When cuprostibite (dicopper antimonide) is calculated with PBEsol, the electronic density of states near the Fermi level (within about 0.4 eV) is 0.282 states/eV per atom.
We ran WC on a La_Y center in yttrium hexaboride (Pm-3m) (on 1 of 4 sublattice sites) and found that its electronic density of states near the Fermi level (within about 0.4 eV) is 0.124 states/eV per atom.
When FeSi-type rhenium monosilicide is calculated with r2SCAN, the electronic density of states near the Fermi level (within about 0.4 eV) is 0.585 states/eV per atom.
When a neutral W_Ta center (site 1 of 2) in MoWTa2C4 (Amm2) (24-atom supercell) is calculated with r2SCAN, the electronic density of states near the Fermi level (within about 0.4 eV) is 0.467 states/eV per atom.
We ran PBE on PtPdSi (P31m) and found that its electronic density of states near the Fermi level (within about 0.4 eV) is 0.199 states/eV per atom.
We ran PBE on a Sn_Ag center in 3C-metallic silver (on 1 of 27 sublattice sites) (remark: doubtful) and found that its electronic density of states near the Fermi level (within about 0.4 eV) is 0.240 states/eV per atom.
We ran PBE on a Mn_Ru center in Al2Ru2LaB (P4/mmm) (on 1 of 8 sublattice sites) and found that its electronic density of states near the Fermi level (within about 0.4 eV) is 0.474 states/eV per atom, its spin polarization near the Fermi level is -9.89 %, its net μ_spin per cell is 0.647 μB and its maximum local spin moment is 0.841 μB.
When O substituting for N (next to 6 Nb) in TaNb3C2N2 (Pmm2) (25% O) is calculated with r2SCAN, the electronic density of states near the Fermi level (within about 0.4 eV) is 0.449 states/eV per atom.
When a sheet of NbWS2TeSe is calculated with PBE (remark: doubtful), the electronic density of states near the Fermi level (within about 0.4 eV) is 0.497 states/eV per atom.
We ran PBE on Pd2Hf (I4/mmm) and found that its electronic density of states near the Fermi level (within about 0.4 eV) is 0.540 states/eV per atom.
When TaNb2N3 (Amm2) is calculated with MS2, the electronic density of states near the Fermi level (within about 0.4 eV) is 0.084 states/eV per atom.
We ran LDA on a Bi_V center in Nb2VCN2 (P-6m2) (on 1 of 4 sublattice sites) and found that its electronic density of states near the Fermi level (within about 0.4 eV) is 0.489 states/eV per atom.
When NbMoSe4 (P-6m2) is calculated with GFN1-xTB (tight binding) (remark: doubtful: it relaxed to a cell whose proportions differ from the given one's by over 8%), the electronic density of states near the Fermi level (within about 0.4 eV) is 0.584 states/eV per atom.
When AuCu3-type Bi3La is calculated with r2SCAN (remark: doubtful), the electronic density of states near the Fermi level (within about 0.4 eV) is 0.518 states/eV per atom.
We ran PBE on Cu4O3 (I41/amd) and found that its electronic density of states near the Fermi level (within about 0.4 eV) is 0.446 states/eV per atom, its spin polarization near the Fermi level is 4.07 % and its maximum local spin moment is 0.287 μB. Experiment gives it an ordered moment of 0.46 μB (for Cu, on Cu²⁺, the only magnetic site, by neutron diffraction, on a natural single crystal).
We ran rSCAN on Zr8Nb4CN11 (P-3m1) and found that its electronic density of states near the Fermi level (within about 0.4 eV) is 0.343 states/eV per atom.